Simulation summary

formula; space group; case; experimental value; functional; remark; result
VCrSe₄; Imma; -; -; DFT-PBEsol; -; "density of states within about 0.4 eV of the Fermi level 0.702 states/eV per atom; spin polarisation near the Fermi level 61.55 %; largest spin moment on one atom 2.649 μB"
defect chalcopyrite CdIn2Se4; I-4; -; -; PET-MAD-S 1.6+D3(BJ) (machine-learned potential); -; volume 28.5 Å³ per atom
LaZnAsO; P4/nmm; at 4 GPa; LaZnAsO (tetragonal ZrCuSiAs-type, P4/nmm) at ambient pressure: band gap 1.5 eV (quoted from earlier work); hybrid DFT (HSE06); -; calculated smallest direct gap 1.179 eV
β-MoHg₂O₄; -; -; -; DFT (LDA); -; hole mass (harmonic mean over directions) 0.802 m_e
WSSe; P-3m1; -0.75% uniaxial strain along [11-20]; -; PBE+D3(BJ); -; static permittivity 12.5
CuLiAg₂Lu₄S₈; Cm; -2.25% biaxial strain in the (001) plane, other dimensions held; -; PBEsol+D3(BJ); doubtful; mean electron mass 0.67 electron masses
Ta2WMoC4; Amm2; -3% biaxial strain in the (010) plane; -; DFT (r2SCAN); -; volume 10.4 Å³ per atom
HfBe₅; P6/mmm; -; -; LDA (VWN); -; density of states within about 0.2 eV of the Fermi level 0.235 states/eV per atom
AlCoNi; P3m1; -; -; DFT-PBE; -; volume 11.8 Å³ per atom
SnGe₄Si₇; Cm; +2.25% uniaxial strain along [010]; -; DFT-PBE; -; calculated band gap 0.32 eV
Zn₂MgS₂Se; P3m1; +3% biaxial strain in the (0001) plane; -; revPBE; -; "energy relative to the unstrained cell 13.87 meV/atom; mean in-plane stress, positive in tension 3.145 GPa"
Ti₈CN₃; C222; +3.6% biaxial strain in the (001) plane, other dimensions held; -; DFT (LDA); -; "density of states within about 0.4 eV of the Fermi level 0.533 states/eV per atom; energy relative to the unstrained cell 39.60 meV/atom; mean in-plane stress, positive in tension 13.32 GPa"
WMo2; Fmmm; +2.4% shear strain between [100] and [001]; -; EAM (force field); -; "energy relative to the unstrained cell 3.573 meV/atom; shear stress 3.034 GPa"
SnPbSTe; R3m; +1.2% biaxial strain in the (11-20) plane; -; revPBE; -; "energy relative to the unstrained cell 1.355 meV/atom; mean in-plane stress, positive in tension 0.558 GPa"
HgCd₂S₃; P3m1; -; -; DFT-PBEsol; -; bulk modulus 61 GPa
Hg₂Sb₂Te₅; P-3m1; P-3m1 order with 43% unlike pairs; -; DFT (r2SCAN); doubtful: it includes the strain energy of another functional's geometry; energy of formation -0.05 eV per atom
Ni₄PdCoFe₂; Pmmm; -; -; SCAN; -; "density of states within about 0.2 eV of the Fermi level 0.409 states/eV per atom; spin polarisation near the Fermi level -34.88 %; largest spin moment on one atom 3.154 μB"
cubic CrN; -; -; CrN (Fm-3m): highest zone-centre phonon 403 cm⁻¹ (film, 300 K, far-infrared ellipsometry); DFT-PBEsol; "not the ground state; without LO-TO splitting"; top optical phonon 286 cm⁻¹
Al₃Sc₂B₃N₈; Pm; -; -; DFT (r2SCAN); -; hole mass (harmonic mean over directions) 1.318 m_e
Cd₃BN₃; P4/mmm; on the lattice of Mn3BN3; -; HSE03; -; calculated band gap 0.00 eV
ordered In₀.₅Al₀.₅P₀.₅As₀.₅; P3m1; +0.5% biaxial strain in the (0001) plane; -; DFT-PBEsol; doubtful; mean electronic relative permittivity 10.22
TiNbSnSrO₆; F-43m; -; -; DFT-PBE; -; volume 12.8 Å³ per atom
Al₂BN₃; P3m1; -; -; SCAN; -; calculated band gap 4.98 eV
YF3; Fm-3m; on the lattice of BiF3; -; DFT-PBEsol; -; hole mass (harmonic mean over directions) 2.628 m_e